LaO (lanthanum monoxide), (110) surface slab, ~10 Å thick, outermost La replaced by Er
functional: PBEsol
net magnetic moment μ: 0.31 μB/atom

K₂CuIrH₆ (space group #164), neutral iridium vacancy (VIr), 60-site supercell
functional: LDA
remark: doubtful: the moment doesn't fit the electron count, so bands are partly filled on this k-mesh
net spin magnetic moment per cell: 0.892 Bohr magnetons
largest atomic spin magnetic moment: 0.121 Bohr magnetons

Th₂S₂SeH₂ (space group #166)
functional: rVV10
electron effective mass m*: 0.82 m_e

Ca2Au3Zn6 (space group P31m), neutral Zn vacancy (7-fold site), 33-atom cell, from the pure elements
functional: r2SCAN
formation energy E_f: 1.10 eV

Hf₂RuRh (space group #123)
functional: HSE06
DOS within ~0.2 eV of E_F: 0.443 states/eV per atom
⟨v_F⟩: 6.558 10⁵ m/s

Fe₁₁Si₅ (space group #221), antimony on the silicon site (SbSi) (site 2 of 3), 20% Sb-doped
functional: PBEsol
DOS within ~0.4 eV of E_F: 0.830 states/eV per atom
spin polarization ratio near the Fermi energy: 20.52 %
net spin magnetic moment per cell: 13.57 Bohr magnetons
largest atomic spin magnetic moment: 2.689 Bohr magnetons

La₂CuAl₃ (space group #194)
functional: PBEsol
DOS within ~0.4 eV of E_F: 0.548 states/eV per atom

MgNi₂Cu₃ (space group #191), lithium on the magnesium site (LiMg), site fraction 1/6
functional: r2SCAN
substitutional energy: 0.80 eV

KZnP (11-20) surface (space group #194), 10.1 Å thin film
functional: HSE06
ionization energy: 4.32 eV

BaBi2F12 (space group P-1), sheet, 1 layer
functional: r²SCAN+D3(BJ)
cleavage energy E_cl: 0.28 J m-2

Ag₂ZnSiTe₄ (space group #121), antimony on the silicon site (SbSi), site fraction 1/5
functional: PBEsol
remark: doubtful: the moment doesn't fit the electron count, so bands are partly filled on this k-mesh
net spin magnetic moment per cell: 0.686 Bohr magnetons
largest atomic spin magnetic moment: 0.062 Bohr magnetons

MoTaNbAlC3 (space group Pm)
functional: BEEF-vdW
remark: doubtful: it includes the strain energy of another functional's geometry
MoNb₂AlC₃–MoTa₂AlC₃ mixing energy (R3m endmembers as reference): -0.887 meV atom⁻¹

Rb2NiSb2 (space group Cmcm), (100) surface, 7.3 Å film
functional: HSE06
calculated minimum direct band gap: 1.675 eV

FePt2Au (space group P4/mmm)
functional: r²SCAN+SOC
net magnetic moment μ: 0.95 μB/atom

La₂RhNiB₂N₂ (space group #115), aluminum on the boron site (AlB), 12.5% Al-doped
functional: HISS
DOS within ~0.4 eV of E_F: 0.224 states/eV per atom

PtTe (space group R-3m), Cr substituting for Pt, 1 in 14
functional: rVV10
remark: doubtful
substitutional energy: 1.10 eV

Sc₄Rh₂CuZn (space group #166)
functional: PBEsol
remark: without LO-TO splitting
top zone-centre optical mode: 253 cm-1

CdZn4S4Se (space group I-4m2)
functional: r2SCAN
lattice parameter a: 3.905 Å
c-axis lattice parameter: 27.88 Å

AgF (space group P63/mmc), neutral Ag vacancy, 36-atom cell, F-rich
functional: r2SCAN
formation energy E_f: -1.13 eV

AlAsSe₃ (space group #12), neutral selenium vacancy (VSe) (next to 2 Al and 1 As), 30-atom host supercell, chemical potentials taken from the elemental phases
functional: HSE06+D3(BJ)
remark: doubtful: it includes the strain energy of another functional's geometry
formation energy E_f: 2.40 eV

CsAuI₄O₁₂ (space group #5), neutral iodine vacancy (VI) (site 1 of 2), 36-site supercell
functional: B3LYP
calculated largest energy gap near the Fermi level: 2.751 eV
calculated energy gap between occupied and unoccupied states: 2.751 eV
net spin magnetic moment per cell: 1 Bohr magnetons
largest atomic spin magnetic moment: 0.460 Bohr magnetons
lab value: undoped CsAuI4O12 (C2): band gap = 2.6 eV

In₃Se₂ (space group #166), phosphorus on the selenium site (PSe), site fraction 1/14
functional: HSE06
DOS within ~0.4 eV of E_F: 0.229 states/eV per atom

γ-indium(II) selenide (space group #160), atomically thin sheet, 2 ML
functional: rVV10
ionization energy: 5.74 eV

Ti₂Ni₃ (space group #63)
functional: r2SCAN
lattice parameter a: 13.25 Å
unit cell dimension b: 4.433 Å
c-axis lattice parameter: 4.295 Å